Crystal & Space group & Case & measured & Method & Volume [Å³/atom] \\
\hline
SnC & R3m & -1.5% biaxial strain in the (0001) plane & - & DFT (PBE) & 16.0 \\
MgCdSTe & #160 & +1% (11-20) biaxial strain & - & CHGNet 0.3.0 (machine-learned potential) & 29.3 \\
Sr2TiNbO6 & #123 & +1.6% strain applied along the [110] axis & - & DFT (r2SCAN) & 12.7 \\
TeMoO6 & #127 & - & - & DFT (PBEsol) & 13.0 \\
RbZn4As3 & #123 & -0.8% strain applied along the [110] axis & unstrained RbZn4As3 (P4/mmm): volume = 22.52 Å³/atom (200 K, diffraction) & PBEsol+D3(BJ) & 20.5 \\
Sr3NBi & Pm-3m & - & - & WC & 27.7 \\
LiScO2 & #194 & - & - & DFT-LDA & 12.0 \\
Sr2TiSnO6 & #123 & - & - & SevenNet-l3i5 (machine-learned potential) & 13.1 \\
TiO2 & #227 & under 4.5 GPa pressure & TiO2 (P42/mnm) at ambient pressure: volume = 10.41 Å³/atom (diffraction) & MACE-MPA-0 (machine-learned potential) & 23.6 \\
CuSO4 & F-43m & - & CuSO4 (Pnma): volume = 11.27 Å³/atom (100 K, diffraction) & WC & 20.4 \\
ZrWMo2N4 & #10 & under 1.5 GPa pressure & - & DFT (PBEsol) & 10.3 \\
BaCaTi2O6 & #123 & -1% strain applied along the [001] axis & - & r2SCAN+SOC & 12.0 \\